Task: estimate the r²SCAN result for RbLi5Bi2 [P3m1].
Answer: formation energy -0.58 eV per atom

Q: What does PBEsol give for ordered Zr1.75Ti0.25N [No. 44]?
A: The volume is 15.3 Å³ per atom.

Task: estimate the HSE06 result for AgAl3Ti4 [No. 139].
Answer: calculated band gap 0.00 eV

Q: What does AM05 give for wurtzite magnesium telluride?
A: The volume is 34.5 Å³ per atom.
Measurements on it find a volume of 33.00 Å³/atom (diffraction).

Task: estimate the r²SCAN+rVV10 result for Se2Te2VZr [No. 10] (remark: without LO-TO splitting).
Answer: highest zone-center phonon frequency 254 cm⁻¹

Task: estimate the rVV10 result for AgNCO [Cmcm] (-1% biaxial strain in the (100) plane).
Answer: volume 15.4 Å³ per atom

Task: estimate the PBEsol result for Br4Cu2KLi [No. 23].
Answer: lowest optical phonon at the zone centre (negative if imaginary) 28.67 cm⁻¹

Task: estimate the r²SCAN result for Al6Sc2Zr [No. 191].
Answer: resistivity from phonons at 300 K (in the basal plane) 28.18 μΩ cm, resistivity from phonons at 300 K (along c) 7.272 μΩ cm, electron-phonon coupling constant λ 0.216 and electrons' mean free path at 300 K 12.24 nm

Q: What does r²SCAN give for ordered CdS0.4Se0.6 [No. 160]?
A: The volume is 27.4 Å³ per atom.

Task: estimate the HSE06 result for HfSnTaTi [No. 99].
Answer: lowest optical phonon at the zone centre (negative if imaginary) 126.6 cm⁻¹

Task: estimate the PET-OMat-S (machine-learned potential) result for H2In2Sr [No. 164].
Answer: formation energy -0.26 eV per atom

Task: estimate the PBEsol result for Zn2GeSiAs4 [I-4].
Answer: formation energy -0.15 eV per atom

Q: What does HSE06 give for Ag5In [No. 123]?
A: The volume is 18.6 Å³ per atom.

Task: estimate the optB88-vdW result for ClF6Rb [No. 166].
Answer: lowest optical phonon at the zone centre (negative if imaginary) 32.17 cm⁻¹

Task: estimate the r²SCAN result for Al2CaGeO8Si [No. 143].
Answer: density 3.115 g/cm³, mean distance to the nearest neighbour 1.736 Å, lattice constant a 5.173 Å, lattice constant c 7.425 Å, mean distance from Si to its 4 nearest neighbours 1.633 Å and mean distance from Ge to its 4 nearest neighbours 1.740 Å

Task: estimate the HSE06 result for Mg3SSe2 [No. 71] (+1% biaxial strain parallel to (001)).
Answer: calculated smallest direct gap 2.949 eV

Q: What does r²SCAN+D3(BJ)-ATM give for Be2PN3 [Cmc21] (-0.75% uniaxial strain along [001])?
A: The volume is 7.7 Å³ per atom.

Q: What does r²SCAN50 give for HgO6Pb2Zn [No. 146]?
A: The calculated band gap is 3.82 eV.

Q: What does BLYP give for CrNiSe2 [No. 162] (constrained to the TiCrSe2 lattice) (remark: doubtful)?
A: The density of states within about 0.4 eV of the Fermi level is 0.607 states/eV per atom, the spin polarisation near the Fermi level is 26.94 % and the largest spin moment on one atom is 3.484 μB.

Task: estimate the PET-OMAD-S (machine-learned potential) result for CdLaSi [No. 109] (remark: without LO-TO splitting).
Answer: highest zone-center phonon frequency 308 cm⁻¹

Task: estimate the HSE12 result for CuGaNiPd [No. 119].
Answer: volume 12.7 Å³ per atom

Task: estimate the PBEsol result for MoW2 [No. 63].
Answer: volume 15.6 Å³ per atom

Task: estimate the SevenNet-0 (machine-learned potential) result for Au3BiSe4 [I-42m] (remark: doubtful: it relaxed to a cell whose proportions differ from the given one's by over 8%).
Answer: volume 28.4 Å³ per atom

Q: What does BLYP give for AgCs2F6Rh [No. 225]?
A: The shear modulus (Hill average) is 14.81 GPa, the Young's modulus (Hill average) is 39.61 GPa, the elastic constant C11 is 59.89 GPa, the elastic constant C12 is 30.83 GPa and the elastic constant C44 is 15.01 GPa.

Task: estimate the r²SCAN result for GaIn3SSe2Te [No. 6].
Answer: hole mass (harmonic mean over directions) 1.069 m_e, highest zone-centre vibration of the computed cell 322.7 cm⁻¹ and energy of mixing from In3GaTeS3 and In3GaTeSe3 in the Pm structure -0.772 meV/atom

Task: estimate the MS1 result for Cd3MgSSeTe2 [No. 6].
Answer: mean electron effective mass 0.13 electron masses

Task: estimate the r²SCAN+SOC result for Al4Po2Se3 [No. 12].
Answer: density of states within about 0.2 eV of the Fermi level 0.280 states/eV per atom

Task: estimate the rVV10 result for BaZrO3 (barium zirconium oxide) [No. 140] (-3% biaxial strain parallel to (001)).
Answer: calculated smallest direct gap 3.387 eV
As measured, unstrained BaZrO3 (cubic perovskite, Pm-3m) has a smallest direct gap of 4.89 eV (UV-visible transmittance).

Task: estimate the PBEsol result for As2Cr3O2Sr2 [No. 119] (under an applied pressure of 12 GPa).
Answer: volume 14.3 Å³ per atom

Task: estimate the LDA result for Ba2MnSe6Ti [No. 164] (+2.25% biaxial strain parallel to (0001)) (remark: not the ground state).
Answer: density of states within about 0.2 eV of the Fermi level 0.324 states/eV per atom, spin polarisation near the Fermi level -2.90 % and largest spin moment on one atom 2.687 μB

Task: estimate the PET-OMat-S (machine-learned potential) result for MgZnGe2As4 [I-4].
Answer: lowest optical phonon at the zone centre (negative if imaginary) 67.10 cm⁻¹

Q: What does r²SCAN give for TiO2 (titanium(IV) oxide) [No. 62]?
A: The volume is 9.8 Å³ per atom.
Measurements on it find a volume of 11.43 Å³/atom (diffraction).